Calculated properties

With DFT (PBEsol), we obtain for ordered Mg$_{0.5}$Zn$_{0.5}$O [P$\bar{4}$m2] a C44 of 69.91 GPa.
With PET-MAD-S 1.6 (machine-learned potential), we obtain for ordered Al$_{2}$P$_{0.5}$Sb$_{0.5}$Bi [I$\bar{4}$2m] a C44 of 40.22 GPa, a highest zone-center phonon frequency of the computed cell of 371.2 cm⁻¹, a Voigt-Reuss-Hill Poisson ratio ν$_{VRH}$ of 0.262, a longitudinal wave speed c$_{L}$ in a polycrystal of 4.334 km s⁻¹, a speed of sound (shear waves, polycrystal) of 2.462 km s⁻¹ and a Debye temperature from elastic constants of 267.8 K.
Calculations on CoAgAl$_{2}$ [P4/mmm] with PET-OMat-S (machine-learned potential) yield a C44 of 61.70 GPa, a Voigt-Reuss-Hill Poisson ratio ν$_{VRH}$ of 0.310, a longitudinal wave speed c$_{L}$ in a polycrystal of 5.297 km s⁻¹, a speed of sound (shear waves, polycrystal) of 2.778 km s⁻¹ and a Debye temperature from elastic constants of 383.1 K.
With r²SCAN+rVV10, we obtain for CaPb3I8 [P-3m1] a C44 of 6.27 GPa, a highest zone-center phonon frequency of the computed cell of 176.8 cm⁻¹, an energy relative to the composition-weighted average of PbI$_{2}$ and CaI$_{2}$ in their P$\bar{3}$m1 forms of -0.008 meV per atom and a Voigt-Reuss-Hill Poisson ratio ν$_{VRH}$ of 0.281.
Calculations on Co$_{2}$PBr [P$\bar{6}$m2] with DFT (PBE) yield a C44 of 0.75 GPa.
With DFT (PBEsol), we obtain for Ga$_{5}$AlAs$_{5}$Sb [P3m1] (remark: doubtful) a C44 of 30.43 GPa, a Voigt-Reuss-Hill Poisson ratio ν$_{VRH}$ of 0.310 and a Vickers hardness (empirical model) of 4.285 GPa.
With MACE-MPA-0 (machine-learned potential), we obtain for ScAlIn2O6 [R3] a C44 of 75.04 GPa, a highest zone-center phonon frequency of the computed cell of 616.5 cm⁻¹, an energy relative to the composition-weighted average of ScIn$_{3}$O$_{6}$ and ScAl$_{3}$O$_{6}$ in their R3 forms of 30.91 meV per atom, a Voigt-Reuss-Hill Poisson ratio ν$_{VRH}$ of 0.302, a longitudinal wave speed c$_{L}$ in a polycrystal of 6.944 km s⁻¹ and a speed of sound (shear waves, polycrystal) of 3.697 km s⁻¹.
Calculations on AgInTe$_{2}$ chalcopyrite with DFT (PBEsol) yield a C44 of 20.20 GPa, a Voigt-Reuss-Hill Poisson ratio ν$_{VRH}$ of 0.353, a longitudinal wave speed c$_{L}$ in a polycrystal of 3.258 km s⁻¹, a speed of sound (shear waves, polycrystal) of 1.552 km s⁻¹ and a Debye temperature from elastic constants of 162.0 K. Experiment gives AgInTe2 (I-42d) a longitudinal speed of sound of 3.159 km/s (diamond-like, ceramic, ultrasonic resonance interference), a transverse speed of sound of 1.5 km/s (at room temperature, by ultrasonic pulse-echo, on a polycrystal) and a Debye temperature of 155.9 K (extrapolated to 0 K).
Calculations on LiBS$_{2}$ [I$\bar{4}$2d] with DFT (PBE) yield a C44 of 57.88 GPa, a Voigt-Reuss-Hill Poisson ratio ν$_{VRH}$ of 0.270, a longitudinal wave speed c$_{L}$ in a polycrystal of 7.352 km s⁻¹, a speed of sound (shear waves, polycrystal) of 4.128 km s⁻¹ and a Debye temperature from elastic constants of 555.2 K.
Calculations on ordered In$_{0.8}$Al$_{0.2}$As [R3m] with PET-OMAD-S+D3(BJ) (machine-learned potential) yield a C44 of 23.19 GPa.
Calculations on Mo$_{2}$Co [I4/mcm] with EAM (force field) yield a C44 of 131.9 GPa.
With DFT (PBE), we obtain for ordered Mg$_{0.5}$Zn$_{0.5}$GeO$_{3}$ [R3] a C44 of 49.30 GPa, a highest zone-center phonon frequency of the computed cell of 658.9 cm⁻¹, a Voigt-Reuss-Hill Poisson ratio ν$_{VRH}$ of 0.301, a longitudinal wave speed c$_{L}$ in a polycrystal of 6.973 km s⁻¹, a speed of sound (shear waves, polycrystal) of 3.722 km s⁻¹ and a Debye temperature from elastic constants of 570.4 K.
With DFT (PBE), we obtain for ordered Hg$_{0.5}$Zn$_{0.5}$Se$_{0.5}$S$_{0.5}$ [P3m1] a C44 of 17.49 GPa, a Voigt-Reuss-Hill Poisson ratio ν$_{VRH}$ of 0.334, a longitudinal wave speed c$_{L}$ in a polycrystal of 3.483 km s⁻¹, a speed of sound (shear waves, polycrystal) of 1.738 km s⁻¹ and a Debye temperature from elastic constants of 198.3 K.
With DFT (PBEsol), we obtain for VCoSi [F-43m] a C44 of 118.5 GPa and a Voigt-Reuss-Hill Poisson ratio ν$_{VRH}$ of 0.272.
Calculations on NiAgIn$_{3}$ [P3m1] with MACE-MPA-0 (machine-learned potential) yield a C44 of 25.45 GPa, a Voigt-Reuss-Hill Poisson ratio ν$_{VRH}$ of 0.349, a longitudinal wave speed c$_{L}$ in a polycrystal of 3.548 km s⁻¹, a speed of sound (shear waves, polycrystal) of 1.709 km s⁻¹ and a Debye temperature from elastic constants of 208.5 K.
With MACE-MPA-0 (machine-learned potential), we obtain for ordered Si$_{0.5}$Ge$_{0.125}$Sn$_{0.375}$ [R3m] a C44 of 24.87 GPa, a Voigt-Reuss-Hill Poisson ratio ν$_{VRH}$ of 0.326 and a Vickers hardness (empirical model) of 4.106 GPa.